Calculated properties

The (100) face of orthorhombic Mo2AsP [Pmn21, no. 31] (8.3 Å slab) was studied in DFT-PBE, where its work function equals 4.38 eV.
A neutral vacancy on the indium sublattice in orthorhombic InAlN2 [Pmc21, no. 26] (32-atom cell, μi = μi(pure element)) was studied in DFT-PBE, where its defect formation energy equals 5.56 eV.
A neutral K vacancy in KSnAs [P63mc] (24-atom cell, from the pure elements) was studied in MACE-MPA-0 (machine-learned potential), where its defect formation energy equals 1.24 eV.
Within DFT (LDA), In substituting for Zr in ZrO2 [P42/nmc] (1 in 8) (remark: doubtful: it includes the strain energy of another functional's geometry) is found to have a substitution energy of 8.37 eV.
Within WC, Co2NiCu [I4/mmm] is found to have a net moment of 0.96 μB/atom.
A neutral vacancy on the sulfur sublattice (site 3 of 4) in monoclinic Hf3ZrS8 [C2/m, no. 12] (supercell of 24 atoms) was studied in hybrid DFT (HSE06) (remark: doubtful: the moment doesn't fit the electron count, so bands are partly filled on this k-mesh), where its theoretical widest gap near the Fermi level equals 0.984 eV, its theoretical gap between filled and empty levels equals 0.000 eV, its net spin moment of the cell equals 0.500 μB and its largest spin moment on one atom equals 0.059 μB.
A neutral vacancy on the indium sublattice (site 2 of 2) in trigonal In2GaSb3 [P3m1, no. 156] (supercell of 24 atoms) was studied in DFT (LDA), where its density of states within about 0.4 eV of the Fermi level equals 0.386 states/eV per atom.
Within rev-vdW-DF2, GeSb2Te4 [R3m] is found to have a lattice constant a of 4.282 Å, a lattice constant c of 41.22 Å, a density of 6.289 g/cm³, a mean distance to the nearest neighbour of 2.993 Å and a mean spacing of the layers of 13.74 Å. In experiments on GeSb2Te4 (stable, layered, R-3m), the density is 6.467 g/cm³ (calculated from lattice parameters).
Within DFT-PBE, the (001) face of monoclinic YTaO4 [P21, no. 4] (5.4 Å slab) is found to have an electron affinity of 1.21 eV.
tetragonal MnFeCo [I4mm, no. 107] was studied in DFT-PBEsol, where its lattice constant a equals 2.781 Å, its lattice constant c equals 8.466 Å, its density equals 8.607 g/cm³, its mean distance to the nearest neighbour equals 2.414 Å and its shortest distance between two atoms equals 2.409 Å.
Within DFT-PBE, a neutral gallium interstitial in CuPt-ordered Ga2PAs [R3m, no. 160] (supercell of 28 atoms) is found to have a largest shift of a host atom of 0.201 Å.
Within DFT-PBEsol, a phosphorus-for-selenium substitution in trigonal Cd2SSe [P3m1, no. 156] (on 1 of 9 sublattice sites) is found to have a lattice constant a of 4.191 Å, a lattice constant c of 6.909 Å, a mean distance from the doped site to its 4 nearest neighbours of 2.485 Å and a change in volume per atom of -0.780 %.
Within MACE-MPA-0 (machine-learned potential), rhombohedral LiSbSn2O6 [R3, no. 146] is found to have an energy of formation of -1.69 eV/atom.
Within PET-MAD-S 1.6 (machine-learned potential), Pt10AuAlAsP [Pmm2] is found to have a volume of 15.7 Å³/atom.
The (110) face of half-Heusler MgCuBi (11.2 Å slab) was studied in PBE+D3(BJ) (remark: doubtful: it includes the strain energy of another functional's geometry), where its surface energy equals 0.96 J/m2.
cubic Tl2SiF6 [Fm-3m, no. 225] was studied in DFT-PBEsol, where its lattice constant a equals 8.427 Å. As measured, it has a = 8.6 Å (J1_1 (K2PtCl6 type), diffraction).
Within DFT-PBEsol, the (010) surface of HfTa2NbO8 [Imm2] (10.5 Å film) is found to have a density of states within about 0.2 eV of the Fermi level of 0.397 states/eV per atom.
Within DFT-PBEsol, orthorhombic BeZnO2 [Pmn21, no. 31] is found to have a bulk modulus of 168 GPa.
The (11-20) surface of Cd3Se2Te [P3m1] (6.6 Å film) was studied in DFT-PBEsol, where its surface energy equals 0.32 J/m2.
Within DFT (r2SCAN), a lead-for-gallium substitution in cubic Ga4Sb3P [P-43m, no. 215] (on 1 of 16 sublattice sites) is found to have a density of states within about 0.4 eV of the Fermi level of 0.105 states/eV per atom.
Within rev-vdW-DF2, a sheet of BN [P-6m2] (3 layers) is found to have a lowest optical phonon at the zone centre (negative if imaginary) of 20.59 cm⁻¹.
The (11-20) face of trigonal CdHgS2 [P3m1, no. 156] (4.2 Å slab) was studied in HSE06@PBE, where its theoretical band gap equals 2.73 eV.
The (11-20) face of rhombohedral Al2AsSb [R3m, no. 160] (10.6 Å slab) was studied in DFT-PBE, where its ionization energy equals 4.97 eV.
B1 AgCl was studied in DFT-PBEsol, where its volume equals 20.2 Å³/atom. In experiments on it, the volume is 21.33 Å³/atom (diffraction).